Computed values

Calculations on CuSn3As5 (P-1, No. 2) (ISPIN = 1) with r2SCAN+rVV10 yield a volume of 26.7 Å³/atom.
With r²SCAN, we obtain for Fe3CuAl4 (I4/mmm, No. 139) a volume of 12.5 Å³/atom.
With r²SCAN, we obtain for LaVAl2 (Pmma, No. 51) a volume of 22.3 Å³/atom.
Calculations on Ca5Au2O8 (P-1, No. 2) (ISPIN = 1) with r²SCAN yield a volume of 14.5 Å³/atom.
With r2SCAN+rVV10, we obtain for Ag2CuPO4 (P21/c) a volume of 12.4 Å³/atom.
With r2SCAN+U+rVV10, we obtain for TiSbCO5 (C2/m, No. 12) a volume of 13.4 Å³/atom.
Calculations on SrCaMoTe4 (P-1, No. 2) with r²SCAN yield a volume of 32.5 Å³/atom.
Calculations on SnCF8 (P-42m) with r2SCAN+rVV10 yield a volume of 11.5 Å³/atom.
With HSE, we obtain for PbOs2O6 (P-31m, No. 162) a volume of 14.1 Å³/atom.
Calculations on ordered Mg0.6Cd0.4O (R-3m, No. 166) with r²SCAN yield a volume of 10.7 Å³/atom.
Calculations on Ta27Os18C26 (P3, No. 143) with r²SCAN yield a volume of 12.0 Å³/atom.
Calculations on CsNiO2 (Cmce, No. 64) with r²SCAN yield a volume of 18.8 Å³/atom.
With r2SCAN+rVV10, we obtain for HgPd3Te4 (P-3m1, No. 164) a volume of 23.9 Å³/atom.
Calculations on CeTm2O4 (R-3m, No. 166) with r2SCAN+U yield a volume of 13.8 Å³/atom.
Calculations on Mg2Ta7V2Be32C26 (R3m, No. 160) with r²SCAN yield a volume of 8.2 Å³/atom.
Calculations on MgMn4Te5 (I4/mmm, No. 139) with r2SCAN+rVV10 yield a volume of 28.2 Å³/atom.
Calculations on In2Tc2O7 (Fd-3m, No. 227) with r²SCAN yield a volume of 11.6 Å³/atom.
Calculations on Mn2AlO2F3 (P-4m2, No. 115) with r2SCAN+U yield a volume of 11.2 Å³/atom.
Calculations on distorted antiperovskite Ca3AsN with r²SCAN yield a volume of 21.3 Å³/atom. In experiments on it, the volume is 21.54 Å³/atom (diffraction).
Calculations on Ga2MoO5 (C2/m, No. 12) with r²SCAN yield a volume of 11.6 Å³/atom.
Calculations on CdZn4Te5 (I-4m2) with r²SCAN yield a volume of 29.8 Å³/atom.
Calculations on Rb3Nb2S11 (P21/c, No. 14) with HSEsol yield a volume of 27.3 Å³/atom. Measurements on it find a volume of 27.43 Å³/atom (diffraction).
With r²SCAN, we obtain for Sr3Ni8B8 (P-1, No. 2) a volume of 13.5 Å³/atom.
With r2SCAN+rVV10, we obtain for Y2Mn3P4 (P63/mmc) a volume of 17.1 Å³/atom.